HSE run on YPd₂Sn (Fm3̄m), pressure: 7.5 GPa finished: volume = 18.2 Å³/atom; vs expt.: YPd2Sn (Fm-3m) at ambient pressure: volume = 18.96 Å³/atom (diffraction)
r²SCAN run on HfNbMo₂ (Pm) finished: electron-phonon coupling constant λ = 0.681, electrons' mean free path at 300 K = 4.525 nm
GGA-PBEsol run on ErAuCu₄ (F4̄3m), +1.2% (001) biaxial strain finished: volume = 14.5 Å³/atom
r²SCAN run on Mg₂CdO₃ (P3̄m1), +0.8% (101̄0) biaxial strain finished: lowest optical phonon at the zone centre (negative if imaginary) = 128.2 cm⁻¹, mean lattice thermal conductivity at 300 K = 9.653 W/(m K), lattice thermal conductivity across the c axis at 300 K = 10.81 W/(m K), mean lattice thermal conductivity at 300 K with a single isotope of each element = 9.946 W/(m K)